First-principles data

Ga₂GeMgO₆ in P2/c was studied in r2SCAN, where its density equals 5.16 g/cm³ and its cohesive energy equals 4.99 eV/atom. Co₃Se₄ (tricobalt tetraselenide) in Cmce was studied in r2SCAN, where its volume equals 16.5 Å³ per atom. In experiments on Co3Se4 (C2/m), the volume is 16.29 Å³/atom (diffraction). Within r2SCAN, HfLaO₅Sc in Pbam is found to have an energy of formation of -3.78 eV per atom. Sb₂Te₃ (antimony telluride) in P-3m1 was studied in vdW-DF3-opt2, where its calculated band gap equals 0.12 eV. As measured, Sb2Te3 (rhombohedral, R-3m) has a band gap of 0.3 eV. Cu₂O₅Y₂ in I4₁/amd was studied in r2SCAN, where its shear modulus equals 48 GPa and its Young's modulus equals 129 GPa. Within r2SCAN, Ti3MnFe2C in Fd-3m is found to have a largest atomic moment of 2.41 μB, a magnetisation of 0.53 T, a size of the spin polarisation at Fermi level of 20 % and a lead of parallel spins over the best other order of 72 meV per magnetic atom. HfNa₂S₃ in C2/c was studied in HSE06, where its calculated least direct gap equals 3.32 eV, its density equals 4.25 g/cm³ and its energy above competing phases equals -165 meV/atom. LaMoSr in I4/mmm was studied in the learned potential PET-MAD, at its own relaxed structure and not DFT's, where its volume in a learned potential, at its own relaxed structure equals 35.93 Å³ per atom, its formation energy in a learned potential, at its own relaxed structures equals 0.065 eV per atom and its energy above rivals in a learned potential, at its own relaxed structures equals 65 meV per atom. Al₄Co₈NbTi₃ in Pm-3m was studied in PBEsol, where its density equals 6.95 g/cm³, its energy above competing phases equals 3 meV/atom and its states at Fermi level equals 0.44 per eV per atom. Within r2SCAN+rVV10, Al₅As₄Cd₆NaS₈ in R3m is found to have a shear modulus of 20 GPa and a Young's modulus of 54 GPa. Within r2SCAN+rVV10, BaTi(BO₃)₂ (barium titanium borate) in P-31c is found to have a bulk modulus of 111 GPa. O₇Si₂Sr₃ in I4/mmm was studied in HSE06, where its calculated least direct gap equals 6.21 eV. Within r2SCAN, C5A3 (pentacalcium trialuminate) is found to have a shear modulus of 50 GPa and a Young's modulus of 130 GPa. Within r2SCAN, the (301) surface of CdPo in Pnnm is found to have a surface energy of 0.17 J/m². CMn₇ in C2/m was studied in r2SCAN, where its energy of formation equals -0.01 eV per atom. Within r2SCAN+rVV10, Bi2GeS5 in P-1 is found to have an energy of formation of -0.40 eV per atom. Within r2SCAN, Hf2TcPd in Fm-3m is found to have an energy of formation of -0.63 eV per atom. Within r2SCAN, B₄In₃ in P-1 is found to have a calculated band gap of 0.00 eV. NiFe₂O₄ (nickel ferrite) in I2₁2₁2₁ was studied in r2SCAN+U, where its gain of a spin spiral over the lowest collinear order equals 5.7 meV per magnetic atom. CoLi₂O₂ in P-3m1 was studied in r2SCAN+U, where its shear modulus equals 64 GPa and its Young's modulus equals 164 GPa. Within r2SCAN, CaAg4O3 in P1 (remark: the magnetic order is undecided) is found to have a largest atomic moment of 0.17 μB, a magnetisation of 0.01 T, a size of the spin polarisation at Fermi level of 44 % and a lead of parallel spins over the best other order of 4 meV per magnetic atom. CrO₃Ti in R3c was studied in r2SCAN+U, where its net moment equals 0.40 μB per atom. GeO₄Ta in Cmcm was studied in r2SCAN, where its volume equals 14.4 Å³ per atom. Within r2SCAN+rVV10, Ni2O(SO4)2·9H2O in P1 is found to have a volume of 8.4 Å³ per atom.